Calculations on Fe$_2$CoB$_2$ (Cmmm, #65) with DFT-r2SCAN yield a V/N of 8.9 Å^3/atom. With DFT-r2SCAN, we obtain for CaNi$_2$Si$_2$ (I4/mmm, #139) a V/N of 15.1 Å^3/atom. Calculations on AlMoO$_3$ (P2$_1$/m, #11) with r2SCAN+U yield a V/N of 11.9 Å^3/atom. Calculations on BaMg$_5$Hg$_2$ (Immm, #71) with DFT-r2SCAN yield a V/N of 26.3 Å^3/atom. With DFT-r2SCAN, we obtain for Zr$_2$Ni$_3$ (Cmcm, #63) a V/N of 15.1 Å^3/atom. With DFT-r2SCAN, we obtain for Ba$_2$Sn$_3$O$_8$ (C2/m, #12) a V/N of 16.2 Å^3/atom. With DFT-r2SCAN, we obtain for Ca$_2$Pt$_4$As$_2$P (I$\bar{4}$m2, #119) a V/N of 18.9 Å^3/atom. With HSE06+D3, we obtain for Hg$_2$Sn$_3$S$_8$ (C2/m, #12) a V/N of 22.2 Å^3/atom. Calculations on Ag$_3$SbTe$_2$S$_2$ (C2, #5) with r2SCAN+rVV10 yield a V/N of 26.5 Å^3/atom. Experiment gives Na3NiF6 (P21/c) a volume of 12.11 Å³/atom (diffraction). With r2SCAN+rVV10, we obtain for Na$_3$NiF$_6$ (P2$_1$/c, #14) a V/N of 11.8 Å^3/atom. With DFT-r2SCAN, we obtain for Rh3Sn (P63/mmc) a V/N of 15.1 Å^3/atom. Calculations on Zn$_2$BeO$_3$ (Cc, #9) with DFT-r2SCAN yield a V/N of 9.8 Å^3/atom. In experiments on K3SbSe4 (R3c), the volume is 31.74 Å³/atom (diffraction). Calculations on K3SbSe4 (R3c) with DFT-r2SCAN yield a V/N of 32.7 Å^3/atom. Calculations on vacancy-ordered double perovskite Rb2HfCl6 (Fm-3m) with r2SCAN+rVV10 yield a V/N of 28.0 Å^3/atom. Calculations on K$_2$PbO$_2$ (P$\bar{1}$, #2) with r2SCAN+rVV10 yield a V/N of 21.8 Å^3/atom. Calculations on Fe$_4$GaAl$_3$ (Pmmm, #47) with DFT-r2SCAN yield a V/N of 12.7 Å^3/atom. Calculations on BaSr$_2$MgSi$_2$O$_8$ (P$\bar{3}$m1, #164) with DFT-HSE06 yield a V/N of 13.1 Å^3/atom. With DFT-r2SCAN, we obtain for La$_{28}$CoPd$_{11}$ (Cm, #8) a V/N of 30.6 Å^3/atom. In experiments on LaPd2Ga3 (P6/mmm), the volume is 18.29 Å³/atom (diffraction). Calculations on LaPd2Ga3 (P6/mmm) with DFT-PBEsol yield a V/N of 17.9 Å^3/atom. Calculations on LiCoGa$_5$ (P4/mbm, #127) with DFT-r2SCAN yield a V/N of 14.7 Å^3/atom. Calculations on Ba$_2$Pd$_9$Sb$_3$ (C2/c, #15) with DFT-r2SCAN yield a V/N of 20.4 Å^3/atom. With BEEF-vdW, we obtain for HfPd6Sn (P4/mmm) a V/N of 16.7 Å^3/atom. With r2SCAN+rVV10, we obtain for GeTe$_2$ (Fdd2, #43) a V/N of 36.5 Å^3/atom. Calculations on GaSn2Bi (I-42d) with DFT-PBEsol yield a V/N of 33.4 Å^3/atom. With r2SCANh, we obtain for Cs$_4$MnF$_6$ (R$\bar{3}$c, #167) a V/N of 22.8 Å^3/atom. Calculations on HfTi$_3$O$_8$ (P2/c, #13) with DFT-HSE06 yield a V/N of 10.7 Å^3/atom. With r2SCAN+rVV10, we obtain for PdIn$_{16}$Nb$_{15}$O$_{48}$ (P1, #1) a V/N of 15.8 Å^3/atom. Measurements on VPt3 (I4/mmm) find a volume of 14.36 Å³/atom (diffraction). Calculations on TiAl3-type VPt$_3$ with DFT-r2SCAN yield a V/N of 14.8 Å^3/atom. Calculations on beta-SiB$_3$ with DFT-HSE06 yield a V/N of 10.1 Å^3/atom. Calculations on Y$_3$C$_2$ (P$\bar{3}$m1, #164) with vdW-DF3-opt2 yield a V/N of 20.5 Å^3/atom. Calculations on BiAuO2 (C2/c) with DFT-r2SCAN yield a V/N of 19.3 Å^3/atom. When SmGaSb2 (C2221) is measured, the volume is 25.77 Å³/atom (295 K, diffraction). With DFT-r2SCAN, we obtain for SmGaSb$_2$ (C222$_1$, #20) a V/N of 26.3 Å^3/atom.